Q: What does DFT-HSE06 give for orthorhombic Rh6NiPt (Cmmm)?
A: The density of states N(E) averaged over approximately E_F ± 0.2 eV is 0.677 states/eV per atom, the DOS spin polarization near E_F is 2.56 % and the largest atomic spin magnetic moment is 1.433 μB.

In experiments on CuGaO2 (R-3m), a = 2.98, c = 17.1 Å (delafossite) and the density is 6.034 g/cm³ (X-ray).
Task: estimate the DFT-HSE06 result for α-copper(I) gallium oxide.
Answer: unit-cell parameter a 2.984 Å, length of lattice vector c 17.18 Å, volumetric mass density 6.216 g/cm^3, average nearest-neighbour interatomic distance 1.893 Å, smallest first-neighbour distance of copper 1.859 Å and maximum first-shell Cu–neighbour separation r_max 1.859 Å

Task: estimate the DFT-r2SCAN result for tetragonal Fe3Ru4Si (I4/mmm).
Answer: net spin moment 0.0 Bohr magnetons per atom

Task: estimate the DFT-PBEsol result for orthorhombic Nb2CoTa5 (Imm2).
Answer: density of states N(E) averaged over approximately E_F ± 0.2 eV 0.966 states/eV per atom

Q: What does PET-OMat-S (machine-learned potential) give for Ru2PdSi2 (P4/mbm)?
A: The atomic volume is 14 Å³/atom.

Q: What does RPA@r2SCAN give for rhombohedral VRe (R-3m)?
A: The E_form is 0.1 eV atom⁻¹.

Task: estimate the DFT-r2SCAN result for tetragonal Rb2SnH5F (I4mm).
Answer: E_form -0.6 eV atom⁻¹

Q: What does DFT-r2SCAN give for tetragonal RbGaHf2O6 (P4/mmm)?
A: The effective mass of electrons is 0.48 mₑ.

In experiments on SiO2 (amorphous), the electron mass is 0.5 m_e (film, tunnelling effective mass, thermally grown thin oxide, Fowler-Nordheim tunnelling).
Q: What does DFT-PBEsol give for rutile-type silicon(IV) oxide?
A: The effective mass of electrons is 0.43 mₑ.

Task: estimate the rSCAN result for hexagonal Re2GaC (P63/mmc) (remark: doubtful: it includes the strain energy of another functional's geometry).
Answer: E_form 0.3 eV atom⁻¹

Q: What does LAK give for trigonal Al6AsN5 (P31m)?
A: The atomic volume is 12 Å³/atom.

Q: What does DFT-r2SCAN give for orthorhombic SrCuNi2F8 (Cmmm)?
A: The E_form is -2.6 eV atom⁻¹.

Q: What does PET-OMat-S (machine-learned potential) give for tetragonal CaCo2Sn2 (I4/mmm)?
A: The bulk elastic modulus is 73 GPa.

Q: What does DFT (LDA) give for cubic MgRh2S4 (Fd-3m)?
A: The computed minimum direct band gap is 0.843 eV.

Task: estimate the MACE-MPA-0 (machine-learned potential) result for tetragonal LaMnAl6 (P4/mmm) (remark: without LO-TO splitting).
Answer: highest optical phonon frequency at Γ 410 cm^-1

Task: estimate the rSCAN result for orthorhombic Ba3Ti2O7 (Imm2) ((010) plane strained biaxially by -1%) (remark: doubtful).
Answer: hole effective mass (harmonic mean over directions) 1.466 mₑ

In experiments on Cl (Cmce), the volume is 27.53 Å³/atom (22 K, diffraction).
Task: estimate the HSE06+D3 result for orthorhombic Cl (elemental chlorine) (Cmce).
Answer: atomic volume 32 Å³/atom

Q: What does DFT-r2SCAN give for rhombohedral B5PAs3Sb (R3m) ((10-10) plane strained biaxially by +1%)?
A: The strain energy E_s is 2.967 meV per atom and the average of the two in-plane principal stresses (tension taken as positive) is 3.374 GPa.

Task: estimate the PBEsol+DMFT result for monoclinic Ti2NbTe4 (C2/m) ((001) plane strained biaxially by +2.25%).
Answer: largest persistent d-electron local moment in the paramagnet 0.794 μB, largest instantaneous d-shell magnetic moment 1.912 μB and mass enhancement m*/m 1.740

Task: estimate the DFT-HSE06 result for In3AlNAs3 (P3m1).
Answer: E_form -0.1 eV atom⁻¹

In experiments on As2Te3 (monoclinic, C2/m), the band gap is 1.0 eV (0 K).
Q: What does HSE06+D3 give for beta-diarsenic tritelluride?
A: The computed minimum direct band gap is 0.415 eV.

In experiments on C10H4Br4N2 (Cc) at ambient pressure, the volume is 15.21 Å³/atom (110 K, diffraction).
Task: estimate the HSE06+D3(BJ) result for monoclinic C10H4Br4N2 (Cc) (under 2 GPa).
Answer: atomic volume 13 Å³/atom

Task: estimate the MS1 result for orthorhombic Mo3VO8 (Pmm2) (remark: doubtful).
Answer: net spin moment 0.1 Bohr magnetons per atom

Q: What does DFT-r2SCAN give for orthorhombic Cu3InO6 (Cmmm) (remark: doubtful)?
A: The E_form is -0.9 eV atom⁻¹.